First-principles data

CaV2O5 [Pmmn]
functional: SOGGA
highest spin moment of any atom: 0.898 μ_B

CuF₃ [C2/m, no. 12], under biaxial strain of -0.8% in the (001) plane
functional: mTASK
highest spin moment of any atom: 1.117 μ_B

MnGa2Se4 [I-4], -3.6% biaxial strain in the (001) plane
functional: DFT-LDA
highest spin moment of any atom: 3.924 μ_B
total energy per atom referenced to zero strain: 10.91 meV/atom
mean biaxial stress (tension positive): -2.194 GPa
experiment: unstrained MnGa2Se4 (I-4): ordered moment 4.8 μB (for Mn, neutron powder diffraction at 4.2 and 3 K)

VTe₄ [C2/c, no. 15]
functional: HSE06+D3(BJ)
highest spin moment of any atom: 1.958 μ_B